Calculated properties

r2SCANh predicts that monoclinic GeK4P4S12 (space group C2/c) has a ΔEf of -0.8 eV/atom.
PBE0 gives alpha-pentatantalum trisilicide (space group I4/mcm) a ΔEf of -0.8 eV/atom. Experiment gives it a formation enthalpy of -335 kJ/mol (298 K).
r2SCAN predicts that K2ReH9 (space group P-62m) has a ΔEf of -0.3 eV/atom.
revTPSS predicts that orthorhombic NaO3Os (space group Pnma) has a ΔEf of -1.2 eV/atom.
HSE06, corrected for spin-orbit coupling predicts that Bi2MoO6 (space group P21/c) has a ΔEf of -1.4 eV/atom.
PET-MAD (a learned potential that was trained on r2SCAN), at its own relaxed structure and not DFT's predicts that B2 TiRu (space group Pm-3m) has a ΔEf of -0.8 eV/atom. Measurements on it find a formation enthalpy of -154 kJ/mol (calorimetry).
HSE06+D3 gives pyrochlore O7Sn2Ta2 a ΔEf of -2.2 eV/atom.
vdW-DF3-opt2 predicts that K2CrO4 (space group Pnma) has a ΔEf of -2.2 eV/atom. When K2CrO4 (Pnma) is measured, the formation enthalpy is -1403.7 kJ/mol (298 K).